Mn8CoNi3Al4 [P-43m] (+0.8% uniaxial strain along [110]) was studied in SevenNet-0 (machine-learned potential), where its V/N equals 12.0 Å^3/atom.
PbO [Pnma] was studied in LDA (remark: doubtful), where its V/N equals 17.8 Å^3/atom. In the lab, PbO (P4/nmm) shows a volume of 19.68 Å³/atom (77 K, diffraction).
Within r2SCAN, MgInGaSiO6 [R3] is found to have an electron effective mass of 0.33 m_0.
Within PBEsol+D3(BJ), C8H20AsLiO4 [C2/c] (external pressure of 3 GPa) is found to have a magnetic moment of 0.06 μB per atom.
C20H20F6O4PS12 [P-1] was studied in r²SCAN+D4, where its DOS near E_F (about ±0.4 eV) equals 0.068 states/eV per atom.
Within HSE06, ferroelectric LiTaO3 [R3c] is found to have a calculated direct band gap of 5.280 eV. As measured, it has a smallest direct gap of 4.9 eV (298 K).
Ga4Al3N7 [R3m] was studied in PBEsol, where its ΔE_f equals -0.66 eV/atom.
LaCdAg3Si2 [Amm2] was studied in SevenNet-l3i5 (machine-learned potential), where its bulk modulus B_0 equals 87 GPa.
Hf2Co3Ni4 [C2/m] (biaxially strained by -2.4% in the (010) plane) was studied in OFR2, where its DOS near E_F (about ±0.2 eV) equals 0.848 states/eV per atom, its spin polarization near the Fermi level equals -27.03 % and its highest spin moment of any atom equals 1.205 μ_B.
Within HSE06, InSb [P63/mmc] (on the lattice of InAs) is found to have a DOS near E_F (about ±0.2 eV) of 0.302 states/eV per atom and an average band velocity magnitude at E_F of 11.20 10⁵ m/s.
TaNi6Cd [P4/mmm] (biaxially strained by -1% in the (001) plane) was studied in PBEsol, where its reflectivity at 589 nm equals 63.11 %, its refractive index at 589 nm equals 2.876, its k at 589 nm equals 4.020, its refractive index at 193 nm equals 1.189 and its k at 193 nm equals 2.008.
CaGe2P2 [R-3m] (+0.8% biaxial strain in the (0001) plane) was studied in PET-MAD-S 1.6 (machine-learned potential), where its strain energy equals 1.089 meV atom⁻¹ and its avg. in-plane stress (+ = tension) equals 1.002 GPa.